{"compound": "stannic oxide", "space_group": "Cc, monoclinic", "method": "PBEsol", "average volume per atom [Å³/atom]": 22.1, "experiment": "SnO2 (P42/mnm): volume = 11.92 Å³/atom (diffraction)"}